{"formula": "gamma-InSe", "sg": "R3m", "experimental value": "electronic permittivity 7 (layered, along c, reflectivity)", "xc": "r2SCAN meta-GGA", "clamped-ion permittivity ε∞ computed with the r2SCAN functional": 6.71}
{"formula": "Mo2FeB2", "sg": "P4/mbm", "case": "(201) surface", "xc": "r2SCAN meta-GGA", "work function φ [eV]": 4.77}
{"formula": "rhombohedral Ta15NbW16O87Te", "sg": "R3m", "xc": "HSE06 hybrid DFT", "calculated electronic band gap [eV]": 2.31}
{"formula": "orthorhombic RhSn10Ge4SbO32", "sg": "Fmm2", "xc": "HSE06 hybrid DFT", "calculated fundamental gap including spin–orbit effects [eV]": 1.94, "crystallographic density Dx [g/cc]": 6.83, "energy relative to the most stable decomposition products [meV/atom]": 36}
{"formula": "orthorhombic gallium aluminum fluoride Ga2AlF7", "sg": "Cmcm", "case": "(0 0 1) face", "xc": "r2SCAN+rVV10", "IE (semilocal DFT) [eV]": 7.75, "electron affinity at the semilocal level [eV]": 3.50}
{"formula": "Ta2Te2O11", "sg": "Pnma", "xc": "r2SCAN meta-GGA", "bulk modulus B0 [GPa]": 119}
{"formula": "tetragonal silver cadmium gallium telluride AgCd2GaTe4", "sg": "I-42m", "case": "(1 1 0) face", "xc": "r2SCAN+rVV10", "E_surf [J/m²]": 0.39}
{"formula": "tetragonal sodium tantalum selenide Na3TaSe4", "sg": "P-42_1c", "xc": "r2SCAN+rVV10", "crystallographic density Dx [g/cc]": 4.62, "energy relative to the most stable decomposition products [meV/atom]": 14, "cohesion energy [eV atom⁻¹]": 3.96}
{"formula": "PtPb", "sg": "P63/mmc", "case": "(10-10) surface", "xc": "r2SCAN meta-GGA", "remark": "on (10−10), nearest to Pb and Pt", "ΔE‡_diss(H2S*, r²SCAN) [eV]": 0.24, "ETS(H2S dissociation, r²SCAN) [eV]": -0.02, "dissociative chemisorption energy of H2S with fragments on neighbouring sites at the r²SCAN level [eV]": -0.67}
{"formula": "orthorhombic MgCdIn2As2Te2", "sg": "Pmn2_1", "xc": "r2SCAN meta-GGA", "formation energy from the elements [eV atom⁻¹]": -0.57}
{"formula": "hexagonal lanthanum germanide LaGe2", "sg": "P6/mmm", "case": "(11-22) face", "xc": "r2SCAN+rVV10", "E_surf [J/m²]": 0.76}
{"formula": "monoclinic Zn2InGaAl2Sn2N8", "sg": "Pc", "xc": "r2SCAN+rVV10", "energy relative to the most stable decomposition products [meV/atom]": 14, "cohesion energy [eV atom⁻¹]": 4.45}